crystal, space group, case, measured, method, remark, result
cubic SrSnO₃, "Pm-3m, no. 221", P = 7.5 GPa, -, PW91, doubtful, hole eff. mass (directional harmonic avg.) 1.001 mₑ
BaSrBi, "Imm2, no. 44", (100) plane strained biaxially by -3.6%, -, PET-OMat-S (machine-learned potential), -, energy difference ΔE with respect to the unstrained lattice 21.06 meV/atom; mean in-plane normal stress in the tension-positive convention -2.281 GPa
BaSnHfTiO₆, "F-43m, no. 216", -, -, PBE, -, cell volume per atom 13.6 Å³/atom
Ba₂LaTaO₆, "C2/m, no. 12", "+2% (001) biaxial strain, out-of-plane dimension fixed", -, PBEsol, doubtful, effective mass of electrons 0.76 mₑ
Pt₂In, "P6₃/mmc, no. 194", P = 20 GPa, -, r²SCAN, -, calculated E_g 0.00 eV
ordered Ge₀.₂₅Si₀.₇₅O₂, "C2/m, no. 12", (001) plane strained biaxially by +2.4%, -, PBEsol, -, effective mass of electrons 0.39 mₑ
LiH, "Fm-3m, no. 225", +5.4% [110]/[001] shear strain, "unstrained LiH (Fm-3m): electronic permittivity 3.6 (table mostly at 300 K), refractive index 1.9847 (at 589.2 nm, 298 K, prism refraction)", PBEsol, -, min. optical phonon freq. at Γ (imag. as negative) 625.5 cm⁻¹; mean high-frequency relative permittivity 4.725; direction-averaged n(0) 2.174
SeTiO₄, "Cmmm, no. 65", -, -, PET-MAD-S 1.6 (machine-learned potential), -, bulk modulus B_0 162 GPa
InB₂N₃, "R-3c, no. 167", -, -, LDA, -, calculated minimum direct energy gap 2.090 eV
Zn₃InAlO₆, "R3m, no. 160", (0001) plane strained biaxially by +1%, -, HSEsol, -, calculated E_g 2.98 eV
AgMnNbO₄, "P4₁22, no. 91", -, -, PBE+U, -, net magnetic moment μ 0.00 μB/atom
Ba₂SnTiO₆, "P4/mmm, no. 123", initial symmetry Pmm2, -, LDA, doubtful: it includes the strain energy of another functional's geometry, formation energy from the elements -3.05 eV/atom
Ca4SnPbO8, P2/m, -2% biaxial strain in the (100) plane, -, r²SCAN, -, calculated minimum direct energy gap 2.667 eV
GaAl₂As₃, "Imm2, no. 44", (001) plane strained biaxially by +2%, -, rev-vdW-DF2, -, calculated E_g 1.09 eV
ordered Zn₀.₂₅Cd₀.₇₅Se, "I-42m, no. 121", -2.4% axial strain in the [110] direction, -, PBE+D3(BJ), -, min. optical phonon freq. at Γ (imag. as negative) 29.69 cm⁻¹
Ta₅Ge₃, "I4/mcm, no. 140", -1% axial strain in the [110] direction, -, PET-OMat-S (machine-learned potential), -, energy difference ΔE with respect to the unstrained lattice 1.565 meV/atom; uniaxial stress (tension positive) -2.997 GPa